Computed values

Q: What does DFT-HSE06 give for MgHg3STe3 (Amm2)?
A: The calculated E_gap is 0.35 eV.

Q: What does DFT (LDA) give for a neutral H interstitial in TiTa3O6 (R-3) (40-atom cell, from the pure elements) (remark: doubtful: it includes the strain energy of another functional's geometry)?
A: The energy of formation is -0.57 eV.

Task: estimate the DFT-r2SCAN result for Al4Se3S2 (C2/m).
Answer: cell volume per atom 19.6 Å^3/atom

Q: What does DFT-r2SCAN give for BaSr2FeO5 (Immm)?
A: The a is 3.844 angstrom, the length of lattice vector b is 5.934 angstrom, the c-axis length is 11.66 angstrom, the theoretical density is 5.599 g/cm^3, the average nearest-neighbor distance is 2.177 angstrom and the minimum atomic pair distance r_min is 1.922 angstrom.

Task: estimate the PET-OMat-S (machine-learned potential) result for a (11-20)-oriented surface of TiCoAl2 (R-3m) (film thickness 5.5 Å).
Answer: γ_surf 1.52 J/m2

Task: estimate the WC result for gallium orthoniobate (Pnc2).
Answer: calculated E_gap 3.07 eV

Task: estimate the DFT (LDA) result for the neutral Se self-interstitial (Se(i)) in RbAg3Se2 (C2/m) (36-atom cell, μi = μi(pure element)) (remark: doubtful: it includes the strain energy of another functional's geometry).
Answer: energy of formation 0.63 eV

Task: estimate the WC result for the (010) surface of Ag2HgGeS3Te (Cm) (12.0 Å film) (remark: doubtful: it includes the strain energy of another functional's geometry).
Answer: γ_surf 0.35 J/m2

Task: estimate the DFT-HSE06 result for CsAu2P (Cmcm).
Answer: calculated E_gap 1.66 eV

Task: estimate the DFT-PBEsol result for Li substituting for Hg in HgZn3Se4 (P3m1) (1 in 4).
Answer: energy of substitution -1.34 eV

Task: estimate the r2SCAN+D3(BJ) result for Nb3SBr7 (P3m1).
Answer: a 7.115 angstrom, c-axis length 6.328 angstrom, theoretical density 5.208 g/cm^3, average nearest-neighbor distance 2.558 angstrom and average layer-to-layer distance 6.329 angstrom
Experimentally, it has a = 7.101, c = 6.304 Å (single crystal, single-crystal X-ray diffraction).

Task: estimate the DFT-HSE06 result for a (010)-oriented surface of sanguite (potassium trichlorocuprate(II)) (P21/c) (film thickness 13.7 Å) (remark: not the ground state).
Answer: conduction band minimum below the vacuum level 4.04 eV

Task: estimate the DFT-HSE06 result for ordered Hf0.25Zr0.75O2 (I-42m).
Answer: calculated E_gap 5.85 eV

Task: estimate the TM result for a Cr dopant on a Ti site (Cr(Ti)) (next to 10 Pd and 4 Ti) in Ti3Pd5 (P4/mmm) (site fraction 1/12).
Answer: energy of substitution 1.76 eV

Q: What does DFT-r2SCAN give for the (100) surface of In2Sn5 (Immm) (5.0 Å film)?
A: The calculated E_gap is 0.00 eV.

Q: What does DFT-r2SCAN give for LaCo4Ga (P-6m2)?
A: The density of states N(E) averaged over approximately EF ± 0.4 eV is 0.935 states/eV per atom, the electron spin polarization in an energy window around EF is -54.25 % and the largest on-site spin moment is 1.825 μ_B.
Measurements on LaCo4Ga (alloy, P6/mmm) find an ordered moment of 1.2 μB (for Co, 293 K, neutron powder diffraction).

Task: estimate the PET-OMat-S (machine-learned potential) result for a (001)-oriented surface of Hf3AuGa3 (C2/m) (film thickness 12.5 Å).
Answer: γ_surf 1.83 J/m2

Task: estimate the DFT-PBEsol result for ZnFePO5 (P-1) (remark: doubtful).
Answer: calculated width of the largest electronic gap close to EF 0.249 eV

Q: What does DFT-r2SCAN give for V substituting for Cd (site 4 of 4) in Cd4HgSeTe4 (Cm) (1 in 12)?
A: The a is 7.927 angstrom, the length of lattice vector b is 4.564 angstrom, the c-axis length is 18.80 angstrom, the average nearest-neighbor distance at the 4-coordinate dopant site is 2.726 angstrom and the relative change in volume per atom is -0.665 %.

Task: estimate the HSE12s result for ordered Pt3Si0.25Ge0.75 (P-42m).
Answer: calculated E_gap 0.00 eV

Q: What does DFT-PBEsol give for CoNi5Ga2 (I4/mmm)?
A: The formation energy is -0.27 eV/atom.

Q: What does DFT-HSE06 give for a La dopant on an Y site (La(Y)) in Y3Sc2Sb3 (P63/mcm) (with 16.7% lanthanum)?
A: The density of states N(E) averaged over approximately EF ± 0.4 eV is 0.628 states/eV per atom.

Task: estimate the DFT-r2SCAN result for a (110)-oriented surface of In2NAs (Pmc21) (film thickness 6.7 Å).
Answer: valence band maximum below the vacuum level 5.29 eV

Task: estimate the r2SCAN+D3(BJ) result for Ge substituting for O (2-fold site) in CuSiO3 (Pmma) (1 in 24) (remark: not the ground state).
Answer: a 8.148 angstrom, length of lattice vector b 2.885 angstrom, c-axis length 5.058 angstrom, average nearest-neighbor distance at the 2-coordinate dopant site 2.296 angstrom and relative change in volume per atom 5.751 %